Within rev-vdW-DF2, Zr2N3H2 (R-3m) is found to have a ΔH_f of -1.18 eV atom⁻¹. The (331) face of Cu3AuI4 (P-43m) was studied in r²SCAN+rVV10, where its surface energy σ equals 0.21 J m⁻². Within HSE06 with spin-orbit coupling where it matters, averaged at 300 K, over all directions, Ag2HgSiTe2Se2 (C2) is found to have an average effective mass of holes with the HSE06 hybrid functional of 0.47 m₀. Within band alignment in G0W0 (on r²SCAN's bands), the (010) surface of Ba4La(BO3)3Te (C2221) (remark: about 0.4 eV less on a face of like energy; a learned potential puts a cut that couldn't be used 0.15 J/m² lower; the crystal distorts in a learned potential) is found to have an IP (G0W0, most stable surface) of 6.28 eV and a G0W0 electron affinity of 1.01 eV. BaAcAgTe3 (Pnma) was studied in r²SCAN+rVV10, where its ΔH_f equals -1.56 eV atom⁻¹. LuAgS2 (Pnma) was studied in HSE06, where its theoretical E_g (direct) equals 3.03 eV, its density equals 6.56 g/cm³ and its ΔE vs. competing phases equals 6 meV atom⁻¹. BiIn3S6 (P2_1/m) was studied in r²SCAN+rVV10, where its volume per atom equals 23.1 A^3/atom. The (100) face of Cs3InO3 (P2_1/c) was studied in r2SCAN (remark: on (100), with the saddle 0.15 eV below the gas), where its E_a(H2(g) dissociative adsorption, r2SCAN) equals 0 eV. The (211) surface of RhZnSb (F-43m) was studied in r²SCAN+rVV10 (remark: perhaps lowered by a distortion), where its surface energy σ equals 1.28 J m⁻². YbBe11Se12 (P-31m) was studied in HSE06, where its density equals 5.28 g/cm³ and its ΔE vs. competing phases equals 573 meV atom⁻¹. Within HSE06, YCu2O4 (C2/c) is found to have a volume per atom of 10.8 A^3/atom. KMn15S15Cl (Cm) was studied in r2SCAN, where its density equals 3.23 g/cm³, its ΔE vs. competing phases equals 64 meV atom⁻¹ and its cohesive energy E_c equals 4.09 eV atom⁻¹. Within band alignment in G0W0 (on r²SCAN's bands), the (110) face of RbAt (Pm-3m) is found to have an IP (G0W0, most stable surface) of 6.56 eV and a G0W0 electron affinity of the most stable surface of 1.82 eV. Within LDA, tetragonal YC2 (I4/mmm) (compare: mixture) is found to have a DFT-LDA atomic volume of 13.13 A^3/atom and a LDA-calculated formation enthalpy ΔH_f at 0 K of -0.224 eV atom⁻¹. In the lab, it shows a volume of 13.95 Å³/atom (diffraction) and a formation enthalpy of -26 kcal/mol (298.15 K). Within r²SCAN+rVV10, K3Na5Ba4O8 (P-3m1) is found to have a ΔH_f of -1.90 eV atom⁻¹. Within r2SCAN, ordered LiSr0.25Ca0.75AlN2 (P1) is found to have a density of 3.22 g/cm³, a ΔE vs. competing phases of 20 meV atom⁻¹ and a cohesive energy E_c of 4.53 eV atom⁻¹. ordered Na0.5Li0.5AcOTe (P4/nmm) was studied in HSE06, where its theoretical E_g (direct) equals 3.03 eV and its theoretical E_g^SOC equals 2.67 eV. A H_i center in Hf3Zr4TaC4N4 (I4/mmm) was studied in r2SCAN (remark: in a cell of 16 atoms), where its interstitial hydrogen binding energy equals -1.63 eV and its relaxation volume of one H interstitial equals 2.8 Å³. Within r2SCAN, Ni6GaGe2Sb (Pmc21) is found to have a ΔH_f of -0.27 eV atom⁻¹. Mg15V2O18 (C2/m) (ion: Cu, by: interstitial, directions: 1) was studied in a search for hops corrected in HSE06 (with a learned potential, which alone relaxed some or all structures), where its HSE06 migration barrier of interstitial Cu along the lowest-energy path equals 3.36 eV. Within HSE06+D3, zinc-blende ZnS (F-43m) is found to have a theoretical E_g (direct) of 3.46 eV, a density of 4.20 g/cm³ and a ΔE vs. competing phases of -541 meV atom⁻¹. As measured, ZnS (F-43m) has a band gap of 3.6 eV (β, 0 K) and a density of 4.079 g/cm³ (sphalerite). The (010) surface of LiLa2NbO6 (P21/c) was studied in r2SCAN, where its surface energy σ equals 0.96 J m⁻². CaCuP (P63/mmc) was studied in HSE06, where its theoretical energy band gap equals 0.41 eV. As measured, CaCuP (hexagonal, planar Cu-P sheets, P63/mmc) has a band gap of 0.9 eV (film, optical transmission and reflection). Ag16Mg7PdSi8Se32 (P1) was studied in HSEsol, where its theoretical energy band gap equals 0.72 eV. Within G₀W₀@r²SCAN (with r²SCAN's spin-orbit coupling added), LiScTe2 (R-3m) is found to have a minimum vertical band gap from one-shot GW with spin-orbit coupling of 2.15 eV and a theoretical ΔE_g (direct minus fundamental, SOC-corrected G0W0) of 0.78 eV. Within r²SCAN+rVV10, Cs2Y2S3 (R-3m) is found to have a net spin moment of 0.00 μB/atom. Within r²SCAN+U ΔSCF, scaled to measurement, Li4Ca3Ge2N6 (C2/m) is found to have an estimated lowest 4f→5d absorption energy of Ce³⁺ of 1.85 eV. The (111) face of Zr3In (Pm-3m) was studied in the study of adsorption in HSE06+D4 (starting from r²SCAN's structures), where its H* adsorption energy ΔE_ads (hybrid DFT, HSE06+D4) equals -1.44 eV. The (111) face of B2 HfIr was studied in PBEsol, where its surface energy σ equals 1.86 J m⁻². Within r²SCAN+rVV10, MoSi2N4 (R3m) is found to have a volume per atom of 10.3 A^3/atom. Zr6Os4Hg3 (I4/mmm) was studied in r2SCAN, where its modulus of elasticity in shear equals 55 GPa and its E equals 145 GPa. Y2AgAuO4 (P-6m2) was studied in r2SCAN, where its ΔH_f equals -2.46 eV atom⁻¹.